Calculated properties

Crystal  Space group  Theory  Remark  Heat of formation [eV per atom]  measured
KAgF5  C2/m  r²SCAN+D3(BJ)  -  -1.69  -
VMoSi  P6̄2m, #189  r²SCAN+SOC  doubtful: it includes the strain energy of another functional's geometry  -0.43  -
Bi₃Sb₂Te₂  C2/m, #12  r2SCAN  -  -0.04  -
V2Se  P4/nmm  rVV10  -  -0.39  -
Ni₇Zn₃  C2/m, #12  SevenNet-0 (machine-learned potential)  -  -0.14  -
In₂AlBSb₄  Cm, #8  PET-OMAD-S (machine-learned potential)  -  0.17  -
Ag12InSn2  I4/m  PBEsol  -  -0.04  -
Cr₂Pd₆Ni  Fmmm, #69  PET-OMat-S (machine-learned potential)  not the ground state  -0.05  -
BaPbHfZrO6  Cm  SevenNet-l3i5 (machine-learned potential)  -  -2.90  -
CaCu₃Si₃GeO₁₂  R3̄, #148  LDA  doubtful: it includes the strain energy of another functional's geometry  -2.27  -
CaRu₄Sn₆  I4̄2m, #121  PBEsol  -  -0.29  -
L12 Pt3Ag  Pm-3m  optB88-vdW  doubtful: it includes the strain energy of another functional's geometry  0.03  -
Pd₃In  Pmmn, #59  PBEsol  -  -0.45  Pd3In (I4/mmm): formation enthalpy = -212.6 kJ/mol (powder, 320 K, liquid-tin solution calorimetry)
K₂PbSnGeSe₄  Cm, #8  LDA  doubtful: it includes the strain energy of another functional's geometry  -0.66  -
AlGaBi2O8  Immm  MACE-MPA-0 (machine-learned potential)  -  -1.59  -
Zr2In3  P4/m  PET-OMat-S (machine-learned potential)  -  -0.32  -